DFT results

When HfZr3O8 (I-42m) (at 12 GPa) is calculated with DFT-PBE, the computed energy gap is 4.20 eV. In experiments on AlN (P63mc), the band gap is 6.2 eV (2H, 300 K). We ran RPBE on aluminum nitride (AlN) and found that its computed energy gap is 4.15 eV. Measurements on unstrained In2 S6 Zn3 (P3m1) find a band gap of 2.8 eV (optical absorption). When In2 S6 Zn3 (P3m1, No. 156) (biaxially strained by +2.4% in the (0001) plane) is calculated with HSE06@PBE, the computed energy gap is 1.29 eV. In experiments on HfO2 (monoclinic, P21/c), the band gap is 5.8 eV. When rutile hafnium oxide is calculated with GLLB-SC, the computed energy gap is 7.01 eV. We ran GLLB-SC on Cl6 Cs1 Pt1 Rb1 (F-43m, No. 216) (external pressure of 4.5 GPa) and found that its computed energy gap is 2.88 eV. We ran hybrid DFT (HSE06) on Ba2 O6 Pb1 Ti1 (Amm2, No. 38) (-1.5% uniaxial deformation along [100]) and found that its computed energy gap is 1.88 eV. When a sheet of Hf3ZrSe7Te is calculated with DFT-PBEsol, the computed energy gap is 0.00 eV. We ran DFT (r2SCAN) on Al5 As7 Ga2 (C2, No. 5) and found that its computed energy gap is 1.82 eV. In experiments on LaScO3 (Pnma), the band gap is 6.0 eV (onset of optical conductivity). We ran DFT (LDA) on lanthanum scandate (LaScO3) (P3m1, No. 156) and found that its computed energy gap is 3.52 eV. We ran DFT (r2SCAN) on Ge3 N8 Sn3 (P-6, No. 174) (+3% (0001) biaxial strain, out-of-plane dimension fixed) and found that its computed energy gap is 0.40 eV. When lead titanate (PbTiO3) (P4mm, No. 99) is calculated with HSEsol, the computed energy gap is 2.68 eV. We ran GW (G0W0@PBE) on Ge1 N2 O1 Si1 (Cc, No. 9) and found that its computed energy gap is 6.00 eV. We ran DFT-PBEsol on delta′-dititanium nitride (external pressure of 2.5 GPa) and found that its computed energy gap is 0.00 eV. We ran r2SCAN+rVV10 on Mo2 Re1 S8 V1 (P-6m2, No. 187) (biaxially strained by +2% in the (0001) plane) and found that its computed energy gap is 0.00 eV. When AlLaO3 (R-3c) is measured, the band gap is 5.6 eV (single crystal, optical measurement). We ran PBE0@PBE on cubic AlLaO3 (Pm-3m) and found that its computed energy gap is 5.84 eV. We ran PBE0@PBE on Mg1 N4 Si2 Zn1 (P2_1, No. 4) (+0.8% uniaxial deformation along [100]) and found that its computed energy gap is 5.84 eV.